Computed values

Compound	Space group	System	Theory	Remark	Volume per atom [Å³ per atom]	experiment
Ta2O5	C2/m	at 6 GPa	r²SCAN	-	13.1	Ta2O5 (Pmmm) at ambient pressure: volume 12.73 Å³/atom (diffraction)
PbGe₃SSe₃	Cm, no. 8	uniaxial strain ∥ [010]: -0.75%	MACE-MPA-0 (machine-learned potential)	-	24.8	-
C₁₀H₈N₃O₆V	C2, no. 5	-	r2SCAN+D3(BJ)	-	9.8	volume 10.31 Å³/atom (293 K, diffraction)
Ag5NiSn2	R3m	-	HSE	-	17.9	-
CdGa₄As₄Se	R3m, no. 160	uniaxial strain ∥ [112̄0]: +1%	r²SCAN	-	23.9	-
Ca3Zn2As4	C2/m	-	SOGGA	-	21.3	-
Br	Immm, no. 71	-	LDA	-	26.5	Br (Cmce): volume 32.25 Å³/atom (80 K, diffraction)
Nb₂TiN₃	Immm, no. 71	+3% isotropic strain within the (100) plane	GGA-PBEsol	-	10.5	-
Au₂AlGaSe₄	I4̄, no. 82	-	r²SCAN	-	24.3	-
MoAu₃	I4/mmm, no. 139	-	GGA-PBEsol	-	16.7	-
Y₂Co₆Al₃B	P6̄m2, no. 187	uniaxial strain ∥ [0001]: -2%	HSE	doubtful	14.6	-
Ba₄CuAgSc₂O₈	I4/mmm, no. 139	-	MACE-MPA-0 (machine-learned potential)	-	20.2	-